Calculated properties

r2SCAN+U gives Mn2InTaO6 (R3) a calculated band gap of 2.78 eV. r2SCAN gives La3SbSe3 (R3c) a calculated band gap of 0.86 eV. HSE06 predicts that Zn2TaN3 (Imm2) has a calculated band gap of 3.24 eV. Experimentally, Zn2TaN3 (alloy, P63mc) has a band gap of 2.4 eV (film, UV-Vis absorption). HSE06 gives GeTa2Te4 (P21/c) a calculated band gap of 0.09 eV.